Calculated properties

Al3In2P3Sb2 [Cm] by r2SCAN => CBM effective mass 0.38 m0
TiGeSi [C2/c] by PET-OMAD-S (machine-learned potential) => volume per atom 15 Å³ per atom
SnSi4Ge11 [Pm] by LDA => formation energy from the elements 0.0 eV/atom
ordered Si₀.₅Ge₀.₅ [Pmma], (001) surface, 22.4 Å slab, dangling bonds saturated with H by PBEsol => EA 3.9 eV
hexagonal LaCl₃, (0001) surface, t_film = 6.5 Å by PBE => E_vac − E_VBM 6.8 eV
orthorhombic GeS, ultrathin sheet, number of layers: 2 by rev-vdW-DF2 => CBM effective mass 1.33 m0
wurtzite InAs, (10-10) surface, t_film = 14.9 Å by PBE => EA 4.4 eV; vs measured: InAs (F-43m): electron affinity 4.9 eV
3R-WS2 [R3m], sheet, 2 layers by PW91 (remark: doubtful) => E_vac − E_VBM 5.2 eV; vs measured: WS2 (R3m): ionisation energy 5.74 eV (film, 1 layer)